{"formula": "ordered Cd0.75Mg0.25Se", "sg": "Cmmm, no. 65", "xc": "PET-OMat-S (machine-learned potential)", "volume [Å³ per atom]": 23.1}
{"formula": "PbZrO3", "sg": "Amm2, no. 38", "case": "+1% biaxial strain in the (010) plane", "xc": "PET-OMat-S (machine-learned potential)", "volume [Å³ per atom]": 15.2, "experimental value": "unstrained PbZrO3 (Amm2): volume = 14.36 Å³/atom (diffraction)"}